DFT results

HSE06@PBE run on KLuS2 in R-3m, -3% biaxial strain in the (10-10) plane finished: calculated minimum direct energy gap = 4.083 eV
GGA-PBE run on ordered Sr₀.₇₅Ca₀.₂₅Se in Cmmm, orthorhombic, (001) plane strained biaxially by -1.6% finished: calculated minimum direct energy gap = 2.117 eV
HSE06@PBE run on LuGaO3 in P63/mmc finished: calculated minimum direct energy gap = 4.264 eV
HSE run on ZnBi2SnO6 in Cm finished: calculated minimum direct energy gap = 4.289 eV
GGA-PBEsol run on C₂HfSi in P3m1, trigonal finished: calculated minimum direct energy gap = 1.308 eV
HSE06@PBE run on lead zirconium oxide (PbZrO₃) in Amm2, orthorhombic, +0.75% [010] uniaxial strain finished: calculated minimum direct energy gap = 3.948 eV
GGA-PBEsol run on CsRbGe2Cl6 in Pm, +1.6% uniaxial strain along [100], other dimensions held finished: calculated minimum direct energy gap = 3.637 eV
B3LYP run on AgCuCl2 in P4/mmm finished: calculated minimum direct energy gap = 3.485 eV
GW (G₀W₀@PBE) run on cubic aluminum arsenide, (001) plane strained biaxially by -4.5% finished: calculated minimum direct energy gap = 2.658 eV [experimental value: unstrained AlAs (zinc blende, F-43m): smallest direct gap = 3.03 eV (300 K)]
B3LYP run on SiGe in Pmm2, +3% biaxial strain in the (001) plane (remark: doubtful: the step to a band edge, which was taken from another method's bands, may not hold here) finished: calculated minimum direct energy gap = 1.390 eV
HSE06@PBE run on F₆PtZn in R3̄, rhombohedral finished: calculated minimum direct energy gap = 4.336 eV
HSE06@PBE run on cadmium metastannate (CdSnO₃) in C2/m, monoclinic finished: calculated minimum direct energy gap = 1.886 eV [experimental value: CdSnO3 (Pnma): band gap = 3.0 eV (powder)]
GGA-PBE run on ordered Cd₀.₅Mg₀.₅CS₃ in R3̄, rhombohedral finished: calculated minimum direct energy gap = 1.378 eV
HSE run on magnesium germanium nitride (MgGeN₂) in P3m1, trigonal, +4.5% [11̄00]/[0001] shear strain finished: calculated minimum direct energy gap = 1.431 eV [experimental value: MgGeN2 (Pna21): band gap = 4.28 eV (film, optical transmittance)]
HSE06@PBE run on SrC2N2Se2 in C2/c, -3.6% uniaxial strain along [001], other dimensions held finished: calculated minimum direct energy gap = 4.236 eV
GGA-PBE run on GaO₆SbSr₂ in I4/m, tetragonal finished: calculated minimum direct energy gap = 1.559 eV
r²SCAN run on tetragonal PbTiO3 in P4mm, at 16 GPa finished: calculated minimum direct energy gap = 1.917 eV
HSE06@PBE run on high quartz (silicon dioxide), under uniaxial strain of +1.5% in the [11̄00] direction, other dimensions fixed finished: calculated minimum direct energy gap = 7.594 eV [experimental value: unstrained SiO2 (P42/mnm): optical gap = 8.75 eV (single crystal, 290 K, optical absorption threshold)]
rSCAN run on Pb3Sn3WO12 in R3 finished: calculated minimum direct energy gap = 2.619 eV
PBE0@PBE run on O₆Pb₂SnZr in Fm3̄m, cubic finished: calculated minimum direct energy gap = 4.353 eV
GW (G₀W₀@PBE) run on AlGaN₃Sc in P3m1, trigonal finished: calculated minimum direct energy gap = 3.324 eV
HSE run on NaLaHf2O6 in Fm-3m finished: calculated minimum direct energy gap = 4.627 eV
PW91 run on O₈SiZr₃ in Amm2, orthorhombic finished: calculated minimum direct energy gap = 3.516 eV
PBE+D3 run on CuGaS2 in I-42d, on the lattice of CuGaSe2 (remark: doubtful: the gap is so narrow that the bands may be crossed or inverted) finished: calculated minimum direct energy gap = 0.035 eV [experimental value: unstrained CuGaS2 (chalcopyrite, I-42d): band gap = 2.4 eV]
GGA-PBEsol run on rhombohedral BiAlO3 in R3c finished: calculated minimum direct energy gap = 2.940 eV
HSE run on Bi₂ClO₄Y in P4/mmm, tetragonal finished: calculated minimum direct energy gap = 2.698 eV
HSEsol run on diantimony trioxide (Sb₂O₃) in Pccn, orthorhombic, (010) plane strained biaxially by +1% finished: calculated minimum direct energy gap = 2.960 eV [experimental value: unstrained Sb2O3 (orthorhombic, Pccn): optical gap = 3.3 eV]
HSE06@PBE run on AlBiLa₂O₆ in P6̄m2, hexagonal, lattice parameters set to La₂YAlO₆ values finished: calculated minimum direct energy gap = 3.715 eV
DFT-LDA run on ordered ScIn₀.₅Ga₀.₅O₃ in P3̄m1, trigonal finished: calculated minimum direct energy gap = 2.248 eV
revPBE run on ordered In₀.₅Al₀.₅P₀.₅As₀.₅ in Pmm2, orthorhombic, (001) plane strained biaxially by +3% finished: calculated minimum direct energy gap = 0.910 eV
HSE06@PBE run on monoclinic indium germanate finished: calculated minimum direct energy gap = 3.761 eV [experimental value: band gap = 4.43 eV]
GW (G₀W₀@PBEsol) run on zinc-blende aluminium phosphide finished: calculated minimum direct energy gap = 4.140 eV [experimental value: smallest direct gap = 3.6 eV (298 K)]